| crystal | space group | system | method | remark | result | measured |
|---|---|---|---|---|---|---|
| Ga$_4$AlAs$_5$ | I$\bar{4}$ | - | PBE | - | m$_h$* (harmonic average over directions) 0.109 m0 | - |
| InAlAsSb | Pm | +2.25% uniaxial strain along [100] | PET-MAD-S 1.6 (machine-learned potential) | - | V/N 29.0 Å3/atom | - |
| SnSi9 | I-4m2 | on the lattice of GeSi9 | PBE | - | stiffness matrix element C33 154.4 GPa; stiffness matrix element C44 67.26 GPa | - |
| C40 niobium disilicide | - | +3% strain along [1$\bar{1}$00], no Poisson relaxation | PBEsol | - | mean nearest-neighbour distance 2.580 Å; shortest Nb nearest-neighbour distance 2.608 Å; maximum first-shell bond length around niobium 2.901 Å | - |
| Co$_3$NiSi$_8$ | R$\bar{3}$m | (0001) in-plane biaxial strain of +3% | PW91 | - | calculated electronic band gap 0.00 eV | - |
| CaGaSnH | P3m1 | - | PET-OMAD-S (machine-learned potential) | - | lowest q = 0 optical phonon frequency ν$_{opt}$ (minus sign if imaginary) 133.9 cm⁻¹ | - |
| Heusler TiFe$_2$Sn | - | (001) in-plane biaxial strain of -0.8% | PBEsol | - | calculated electronic band gap 0.00 eV | - |
| ferroelectric orthorhombic hafnium oxide | - | uniaxial strain ε = +2.4% along [100] | PBEsol | - | lattice parameter a 5.353 Å; b 4.981 Å; c-axis lattice parameter 5.020 Å; D$_{calc}$ 10.44 g/cm³; mean nearest-neighbour distance 2.057 Å; shortest O nearest-neighbour distance 2.028 Å | unstrained HfO2 (phase not stated): density = 10.2 g/cm³ |
| TlSbPF | R3m | - | rev-vdW-DF2 | doubtful | c-axis lattice parameter 22.10 Å | - |
| MgCdCu$_2$O$_4$ | Pm | - | PET-OMat-S (machine-learned potential) | - | compression modulus 102 GPa | - |
| VBi$_2$FeO$_6$ | C2/c | - | PBE+U | - | net spin moment 0.50 μB/atom | - |
| alpha-PbO2-type titanium dioxide | - | (010) in-plane biaxial strain of +1.5% | PBE | - | lattice parameter a 4.651 Å; b 5.494 Å; c-axis lattice parameter 5.005 Å; D$_{calc}$ 4.148 g/cm³; mean nearest-neighbour distance 1.893 Å; shortest O nearest-neighbour distance 1.893 Å | TiO2 (Pbcn): a = 4.531, b = 5.501, c = 4.906 Å (powder, on the paper's own axes); unstrained TiO2 (TiO2 II (α-PbO2 type), Pbcn): density = 4.329 g/cm³ |
| HfVTiO$_6$ | P3m1 | - | LDA | - | net spin moment 0.11 μB/atom | - |
| MnCoAl$_2$ | P4/mmm | - | SevenNet-0 (machine-learned potential) | - | formation energy from the elements -0.48 eV atom⁻¹ | - |
| WReSe$_4$ | P2$_1$/m | - | PBE+D3(BJ) | - | lattice parameter a 5.893 Å; b 3.276 Å; c-axis lattice parameter 12.63 Å; D$_{calc}$ 9.395 g/cm³; mean nearest-neighbour distance 2.521 Å; conventional-cell β 95.83 deg | - |
| BaSrPb$_2$O$_6$ | P4/mmm | - | MACE-MPA-0 (machine-learned potential) | without LO-TO splitting | highest Γ-point phonon frequency 615 cm⁻¹ | - |
| β-silicon nitride | P6$_3$/m | at a pressure of 5 GPa | GFN1-xTB (tight binding) | - | lowest q = 0 optical phonon frequency ν$_{opt}$ (minus sign if imaginary) 139.8 cm⁻¹ | - |
| L12 NiAu3 | Pm-3m | - | PET-OMat-S (machine-learned potential) | - | V/N 16.2 Å3/atom | - |
| Cu$_3$Bi | Fm$\bar{3}$m | - | PBEsol | doubtful: the cell is unstable against strain in DFT | stiffness matrix element C11 86.79 GPa; stiffness matrix element C12 113.4 GPa; stiffness matrix element C44 -22.29 GPa | - |
| InBN2 | R3m | at 1 GPa | r2SCAN+rVV10 | - | calculated min. direct gap 1.095 eV | - |
| RbLiTa2O6 | R32 | at 5 GPa | PBEsol | - | m$_h$* (harmonic average over directions) 1.817 m0 | - |
| Zr2TiN3 | P-3m1 | -1% biaxial strain in the (0001) plane | PBEsol | - | lattice parameter a 3.117 Å; c-axis lattice parameter 7.747 Å; D$_{calc}$ 6.937 g/cm³; mean nearest-neighbour distance 2.199 Å; shortest Ti nearest-neighbour distance 2.149 Å; maximum first-shell bond length around titanium 2.149 Å | - |
| Sr$_2$TiIrO$_6$ | P4/mbm | - | MACE-MPA-0 (machine-learned potential) | - | Voigt–Reuss–Hill shear modulus 61.46 GPa; Hill Young's modulus E$_H$ 163.7 GPa; frequency of the highest optical mode at Γ in the computed cell 768.1 cm⁻¹; energy difference ΔE with respect to the I4/m ordered configuration 6.274 meV per atom | - |
| TiCr2Ge6 | C222 | -4.5% biaxial strain in the (001) plane | PET-OMat-S (machine-learned potential) | - | V/N 14.0 Å3/atom | - |
| fluorite-type Al2Cu | Fm-3m | at 20 GPa | PBE+D3 | - | calculated electronic band gap 0.00 eV | Al2Cu (Al2Cu type, I4/mcm) at ambient pressure: band gap = 0 eV (a metal, no gap) |
| orthorhombic barium titanate | - | +3% strain along [010], no Poisson relaxation | GW (G₀W₀@PBE) | - | calculated min. direct gap 4.419 eV | unstrained BaTiO3 (tetragonal, P4mm): smallest direct gap = 3.05 eV (single crystal, 298 K, from k^2 extrapolation, optical absorption edge) |
| GeBi$_2$Te$_4$ | - | freestanding sheet, biaxially strained in plane by +1.6% | r2SCAN | without LO-TO splitting | highest Γ-point phonon frequency 171 cm⁻¹ | - |
| Li$_2$TaNbS$_6$ | P4/m | at a pressure of 6 GPa | PBE | - | lattice parameter a 6.247 Å; c-axis lattice parameter 4.737 Å; D$_{calc}$ 4.313 g/cm³; mean nearest-neighbour distance 2.444 Å; average S-site bond length (2 nearest neighbors) 2.390 Å | - |
| TaMoCN | R3m | - | PET-MAD-S 1.6 (machine-learned potential) | - | formation energy from the elements -0.60 eV atom⁻¹ | - |
| hexagonal Ni$_2$In | - | - | PBEsol | doubtful: the average over energy may be far from the value at the Fermi level itself, and can even change the other way | DOS within ~0.2 eV of E$_F$ 0.618 states/eV per atom | - |
| B2 ScAg | Pm-3m | - | PBEsol | - | formation energy from the elements -0.30 eV atom⁻¹ | formation enthalpy = -52.5 kJ/mol |
| Sc$_2$RuBiO$_6$ | R3 | (0001) in-plane biaxial strain of +1.5% | PBE | - | V/N 12.9 Å3/atom | - |